Calculated properties

Crystal; Space group; experiment; Method; Bulk modulus B [GPa]
MgBe2Te3; Cc; -; r²SCAN+rVV10; 52
FeSeS; Pmn21; -; r²SCAN+rVV10; 143
chromium(III) tantalate; #86; CrTaO4 (alloy, P42/mnm): bulk modulus 181 GPa; r²SCAN+U; 115
Hf4Ti2RhIr5Bi2Sb4; #11; -; r²SCAN; 117
half-Heusler HfIrSb; -; -; r²SCAN; 169
Li3Ca2N2; #166; -; r²SCAN; 40
Li2YScSe2S2; R-3m; -; r²SCAN; 50
Mg3CrV2F12; #2; -; r²SCAN; 98